DFT results

With PET-MAD-S 1.6+D3(BJ) (machine-learned potential), we obtain for Mg2S4Sn [I-42m, No. 121] a volume of 24.7 Å³/atom.
With GGA-PBEsol, we obtain for As4GaIn5P2 [P4mm, No. 99] a volume of 21.3 Å³/atom.
With r²SCAN+D3(BJ), we obtain for CaS3Sb [R-3, No. 148] a volume of 26.4 Å³/atom.
With r²SCAN, we obtain for YbNi2O4 [C2/m] a volume of 11.1 Å³/atom.
With GGA-PBEsol, we obtain for BaFe4O7 [P63/m, No. 176] (uniaxially strained by +0.75% along [1-100]) (remark: not the ground state; doubtful) a volume of 12.2 Å³/atom. In the lab, unstrained BaFe4O7 (P63/m) shows a volume of 13.27 Å³/atom (diffraction).
Calculations on Br6CdSi [R-3, No. 148] with PET-MAD-S 1.6 (machine-learned potential) yield a volume of 27.1 Å³/atom.
With PET-OMat-S (machine-learned potential), we obtain for CdTe2Zn [R3m, No. 160] (biaxial ε∥ = -1%, (0001) plane) a volume of 32.4 Å³/atom.
Calculations on Bi2HgSn [P4/mmm, No. 123] with PET-OMat-S (machine-learned potential) yield a volume of 30.4 Å³/atom.
Calculations on AsH4O8PTl2 [C2, No. 5] with MACE-MPA-0 (machine-learned potential) yield a volume of 14.8 Å³/atom.
With MS1, we obtain for Y2HgAl [P4/mmm] a volume of 24.5 Å³/atom.
With MACE-MPA-0 (machine-learned potential), we obtain for chalcopyrite silver indium telluride a volume of 35.1 Å³/atom. Experiment gives it a volume of 33.02 Å³/atom (diffraction).
With GGA-PBEsol, we obtain for CaGa4O7 [C2/c] (+1.6% uniaxial strain along [100]) a volume of 13.6 Å³/atom. In the lab, unstrained CaGa4O7 (C2/c) shows a volume of 13.36 Å³/atom (diffraction).